{"compound": "AuC4P3", "space_group": "Ima2", "method": "r2SCAN+D3(BJ)", "D(E) averaged from about 0.4 eV below to about 0.4 eV above E_F [states/eV per atom]": 0.119}
{"compound": "Ga2GeN", "space_group": "#194", "system": "pressure: 9 GPa", "method": "DFT-r2SCAN", "volume strain ε_V [%]": -6.800}
{"compound": "Mg6RhPt5 intermetallic", "space_group": "#65", "method": "BEEF-vdW", "volume per atom [A^3/atom]": 16.0}
{"compound": "AlIn5P3Sb3", "space_group": "#38", "method": "DFT-PBEsol", "B_0 [GPa]": 59}
{"compound": "CdHgS3SeZn2", "space_group": "#8", "method": "DFT-r2SCAN", "formation energy per atom [eV atom⁻¹]": -0.72}
{"compound": "CuAgIrBr6", "space_group": "R3", "method": "optB88-vdW", "remark": "doubtful: the smearing may have much effect on the result", "spin polarization near the Fermi level [%]": -36.26, "largest local magnetic moment (spin contribution) [Bohr magnetons]": 0.300}
{"compound": "Mo2Co3Si", "space_group": "P63/mmc", "method": "DFT-r2SCAN", "B_0 [GPa]": 288}
{"compound": "Pd2Se3", "space_group": "R-3m", "method": "r2SCAN+rVV10", "B_0 [GPa]": 81}
{"compound": "Y3CoZn2", "space_group": "P4/mmm", "method": "MS-B86bl", "remark": "doubtful", "D(E) averaged from about 0.2 eV below to about 0.2 eV above E_F [states/eV per atom]": 0.698}
{"compound": "Rh5Fe", "space_group": "P4/mmm", "method": "DFT-PBEsol", "remark": "not the ground state", "volume per atom [A^3/atom]": 13.1}
{"compound": "NaVN2 (sodium vanadium nitride)", "space_group": "#227", "method": "DFT-PBEsol", "ν_H": 0.425, "longitudinal wave velocity of the polycrystalline aggregate [km/s]": 7.319}
{"compound": "BaPbSn2O6 (barium lead tin oxide)", "space_group": "#25", "method": "SevenNet-l3i5 (machine-learned potential)", "volume per atom [A^3/atom]": 14.5}
{"compound": "MnFe5CoNi intermetallic", "space_group": "#71", "method": "DFT-PBEsol", "formation energy per atom [eV atom⁻¹]": 0.07}
{"compound": "Hf2InTe4", "space_group": "P2/m", "system": "+2% uniaxial strain along [010]", "method": "SevenNet-l3i5 (machine-learned potential)", "volume per atom [A^3/atom]": 35.1}
{"compound": "W3AgO8 (tungsten silver oxide)", "space_group": "#12", "method": "AM05", "D(E) averaged from about 0.4 eV below to about 0.4 eV above E_F [states/eV per atom]": 0.310}
{"compound": "SrPd4O8 (strontium palladium oxide)", "space_group": "#166", "system": "+3% (0001) biaxial strain", "method": "DFT (LDA)", "remark": "doubtful: the average over energy may be far from the value at the Fermi level itself, and can even change the other way", "D(E) averaged from about 0.4 eV below to about 0.4 eV above E_F [states/eV per atom]": 0.746}
{"compound": "RbSrCl3 (rubidium strontium chloride)", "space_group": "#127", "method": "DFT-r2SCAN", "average electron effective mass [m_0]": 0.44}
{"compound": "Mn3Al5", "space_group": "Cmmm", "system": "-1.5% biaxial strain in the (001) plane", "method": "PET-OMat-S (machine-learned potential)", "energy relative to the unstrained structure [meV per atom]": 3.737, "mean in-plane stress (negative in compression) [GPa]": -2.948}
{"compound": "Cd4HgZnTe6 (cadmium mercury zinc telluride)", "space_group": "#156", "method": "DFT-r2SCAN", "G_H [GPa]": 14.89, "E_VRH [GPa]": 39.91, "C11 [GPa]": 61.35, "C12 [GPa]": 33.18, "C13 [GPa]": 26.97}
{"compound": "purple plague (AuAl2)", "space_group": "Fm-3m", "expt.": "band gap 0 eV (a metal, no gap)", "method": "DFT (LDA)", "calculated E_g [eV]": 0.00}
{"compound": "C10H14FeN4O12", "space_group": "#2", "system": "pressure: 4 GPa", "method": "DFT-HSE06", "total magnetic moment per atom [μ_B/atom]": 0.10}
{"compound": "VCu5 intermetallic", "space_group": "#65", "system": "at the lattice parameters of VIr5", "method": "DFT (LDA)", "D(E) averaged from about 0.2 eV below to about 0.2 eV above E_F [states/eV per atom]": 0.776, "spin polarization near the Fermi level [%]": 32.74, "largest local magnetic moment (spin contribution) [Bohr magnetons]": 2.098}
{"compound": "La4RuAg3 intermetallic", "space_group": "#25", "method": "HSEsol", "calculated E_g [eV]": 0.00}
{"compound": "BrCN", "space_group": "#59", "method": "r2SCAN+D3(BJ)", "calculated E_g [eV]": 5.40}
{"compound": "Mg2PtAl intermetallic", "space_group": "#194", "method": "HISS", "B_0 [GPa]": 98}
{"compound": "KZnInCl6 (potassium zinc indium chloride)", "space_group": "#149", "method": "DFT-r2SCAN", "remark": "without LO-TO splitting", "highest Γ-point phonon frequency [1/cm]": 280}
{"compound": "Y2NiAl4Ge2 (yttrium nickel aluminum germanide)", "space_group": "#139", "system": "-3.6% (110) biaxial strain", "expt.": "unstrained Y2NiAl4Ge2 (I4/mmm): a = 4.137 Å (polycrystal, powder XRD)", "method": "DFT-r2SCAN", "unit cell dimension a [angstrom]": 4.094, "lattice parameter c [angstrom]": 18.61, "D_calc [g/cm3]": 5.221, "mean NN distance [angstrom]": 2.564, "smallest first-neighbour distance of aluminum [angstrom]": 2.406, "distance from Al to its farthest first-shell neighbor [angstrom]": 3.008}
{"compound": "Cs2Li2NiPdSe4", "space_group": "#25", "method": "PET-OMat-S (machine-learned potential)", "formation energy per atom [eV atom⁻¹]": -0.73}
{"compound": "AgTaO3 (silver tantalum oxide)", "space_group": "#12", "system": "pressure: 3 GPa", "method": "DFT-r2SCAN", "average electron effective mass [m_0]": 0.52}
{"compound": "inverse Heusler Mn2CoAl", "space_group": "F-43m", "method": "PBEsol+DMFT", "largest paramagnetic-state d-shell local moment at long times [Bohr magnetons]": 2.378, "instantaneous d-shell moment (maximum over sites) [Bohr magnetons]": 2.845}
{"compound": "S3ScSi", "space_group": "#148", "method": "SevenNet-0+D3(BJ) (machine-learned potential)", "formation energy per atom [eV atom⁻¹]": -1.39}
{"compound": "Ca2LaMg4Si4Y", "space_group": "#12", "method": "MACE-MPA-0 (machine-learned potential)", "B_0 [GPa]": 49}